DFT results

Na3MgF5 [P63/mcm] / r²SCAN / volume per atom 11.5 Å³ per atom
TlIrO3 [R-3] / rev-vdW-DF2 / volume per atom 16.1 Å³ per atom
orthorhombic BiCoO₃ (bismuth cobaltite) [Pnma] / r2SCAN+U / volume per atom 11.8 Å³ per atom
rhombohedral Ta₃VMo₂Os₂ [R3m] / r²SCAN / volume per atom 15.7 Å³ per atom
Mn2RhS4 [Imma] / r2SCAN+rVV10 / volume per atom 18.1 Å³ per atom
hexagonal TaRhSi [P-62m] / r²SCAN / volume per atom 14.6 Å³ per atom; vs experimental value: TaRhSi (Pnma): volume 14.51 Å³/atom (diffraction)
CaSbO2Cl [Cmcm] / r²SCAN / volume per atom 17.2 Å³ per atom
RbCo2Ni2As2 [R-3m] / r²SCAN / volume per atom 17.6 Å³ per atom
tetragonal Ta₅Ga₃ [I4/mcm] / GGA-PBE / volume per atom 16.9 Å³ per atom
tetragonal LiBa₂InO₄ [I-4] / r²SCAN / volume per atom 16.8 Å³ per atom
NaW2O6 [P4/m] / r2SCAN+U / volume per atom 12.8 Å³ per atom
tetragonal BaAuGa₃ [I4mm] / r²SCAN / volume per atom 22.6 Å³ per atom